Simulation summary

MS2 predicts that cubic zirconium oxide (remark: without LO-TO splitting) has a top optical phonon of 569 cm⁻¹. As measured, ZrO2 (monoclinic, P21/c) has a highest zone-centre phonon of 757 cm⁻¹ (highest Raman-active mode, Raman spectroscopy).
HSEsol predicts that Ba4NaSb3O12 in Im-3m has a static permittivity of 23. Experimentally, it has a static permittivity of 14.8 (cubic, at 1 MHz).
OFR2 gives Cu (copper) in Fm-3m a longitudinal speed of sound of 5.10 km/s, a transverse speed of sound of 2.52 km/s and a Debye temperature of 369 K. In the lab, it shows a longitudinal speed of sound of 4.76 km/s (polycrystal, 295 K), a transverse speed of sound of 2270 m/s, or 2.27 km/s (298 K, rolled) and a Debye temperature of 344 K (calorimetric, limit T to 0 K).
PBEsol+U predicts that scheelite-type europium(II) tungstate (remark: on the crystal relaxed again in that, with a U of 8.8 eV on Eu and 6.2 eV on W) has an electronic permittivity of 3.97. In the lab, it shows an electronic permittivity of 3.24 (scheelite type).
revPBE gives cubic disodium molybdate a static permittivity of 8. Measurements on Na2MoO4 (Fd-3m) find a static permittivity of 4.1 (α, ceramic, at 13.394 GHz, sintered at 660 °C).
vdW-DF2 predicts that β-gallium monosulfide has a lattice constant a of 3.750 Å and a lattice constant c of 16.019 Å. Experiment gives it a = 3.587, c = 15.504 Å (2H hexagonal (beta), X-ray diffraction).
vdW-DF-cx predicts that spinel CdCr2S4 in Fd-3m has a volume of 19 Å³ per atom. In experiments on it, the volume is 19.05 Å³/atom (diffraction).
HSEsol gives rhombohedral antimony(III) iodide an energy of formation of -0.4 eV per atom. In the lab, SbI3 (R-3) shows a formation enthalpy of -100.5 kJ/mol (298 K).
optB88-vdW predicts that magnesite (MgCO3) in R-3c has an isotropic shear modulus of 68.5 GPa, an isotropic Young's modulus of 171 GPa, an isotropic Poisson's ratio of 0.246, an elastic constant C11 of 257 GPa, an elastic constant C12 of 72.9 GPa and an elastic constant C13 of 58.1 GPa. Measurements on MgCO3 (R-3c) find a shear modulus of 68 GPa (magnesite, single crystal, 298 K, isotropic average), a Young's modulus of 169.7 GPa (magnesite), a Poisson's ratio of 0.247 (magnesite), a C11 of 259 GPa (ultrasonic), a C12 of 76 GPa (Brillouin scattering) and a C13 of 61 GPa (Brillouin scattering).
an optimally tuned hybrid with spin-orbit coupling predicts that hexagonal zinc(II) sulfide (single point on the r2SCAN geometry) has a computed least direct gap of 4.06 eV. Measurements on it find a band gap of 3.91 eV (2H, 2 K, gap at Gamma).
HSE06 hybrid DFT predicts that Li2O (lithia) in Fm-3m has an isotropic shear modulus of 75.4 GPa, an isotropic Young's modulus of 176 GPa, an isotropic Poisson's ratio of 0.168, an elastic constant C11 of 220 GPa, an elastic constant C12 of 22.5 GPa and an elastic constant C13 of 22.5 GPa. Experimentally, Li2O (Fm-3m) has a Young's modulus of 140 GPa (ceramic), a C11 of 202 GPa (300 K, inelastic neutron scattering) and a C12 of 21.5 GPa (300 K, inelastic neutron scattering).
revPBE predicts that Ba2EuSbO6 in Fm-3m has a lattice constant a of 8.653 Å. In experiments on Ba2EuSbO6 (Fm-3m), a = 8.489 Å (diffraction).
RPBE gives Re2O7 (dirhenium heptoxide) in P2_12_12_1 (remark: it relaxed far from the starting structure) a volume of 20 Å³ per atom. Measurements on Re2O7 (P212121) find a volume of 14.38 Å³/atom (diffraction).
DFT (PBE) predicts that CeSn3 in Pm-3m has an elastic constant C33 of 88.5 GPa, an elastic constant C44 of 42.2 GPa and an elastic constant C66 of 42.2 GPa.
BEEF-vdW predicts that rocksalt cerium monosulfide has a volume of 25 Å³ per atom. Experimentally, CeS (Fm-3m) has a volume of 24.11 Å³/atom (diffraction).
diffusion Monte Carlo predicts that rocksalt caesium hydride in Fm-3m (after r2SCAN+rVV10 structural relaxation) has a cohesive energy of 1.80 eV per atom. As measured, it has a cohesive energy of 82 kcal/mol, or 1.78 eV per atom (atomization energy per formula unit).
r²SCAN0 predicts that α-manganese sulphate has an energy of formation of -1.9 eV per atom. Experiment gives it a formation enthalpy of -1064 kJ/mol, or -1.838 eV/atom (298 K).
revTPSS predicts that corundum-type V2O3 in R-3c has an energy of formation of -2.3 eV per atom. In experiments on V2O3 (R-3c), the formation enthalpy is -1230 kJ/mol (298 K).
HSEsol gives tetragonal potassium azide in I4/mcm an energy of formation of -0.1 eV per atom. Experiment gives it a formation enthalpy of -1.4 kJ/mol (298 K).
revPBE gives α-Bi2O5Se an electronic permittivity of 4.52.
DD-r²SCANH with spin-orbit coupling predicts that marcasite ruthenium diphosphide (single point on the r2SCAN geometry) has a computed least direct gap of 1.43 eV.
PET-OMat (a learned potential that was trained on PBE), at its own relaxed structure and not DFT's gives CuAl2-type NiZr2 an energy of formation of -0.3 eV per atom. Measurements on it find a formation enthalpy of -112 kJ/mol (powder, calorimetry).
r²SCANh predicts that spinel mercury chromium selenide has a net moment of 0.9 μB per atom. Experiment gives it a saturation moment per atom of 0.8 μB (spinel).
DFT (PBE) gives claudetite (As2O3) in P21/c a volume of 19 Å³ per atom. Experiment gives As2O3 (P21/c) a volume of 15.74 Å³/atom (diffraction).